Simulation summary

Q: What does MS-B86bl give for tetragonal W₅Si₃ (+1.6% biaxial strain in the (110) plane, other dimensions held)?
A: The density of states within about 0.4 eV of the Fermi energy is 0.594 states/eV per atom.

Q: What does DFT (r2SCAN) give for TiRuSi [Pnma]?
A: The cell volume per atom is 14.4 Å³ per atom.
When TiRuSi (Ima2) is measured, the volume is 14.16 Å³/atom (diffraction).

Task: estimate the optB88-vdW result for Ga₆NP₄As [P3m1] (remark: doubtful: it includes the strain energy of another functional's geometry).
Answer: formation energy per atom -0.30 eV/atom

Task: estimate the WC result for Hf₂Co₆B [Fm3̄m].
Answer: formation energy per atom -0.46 eV/atom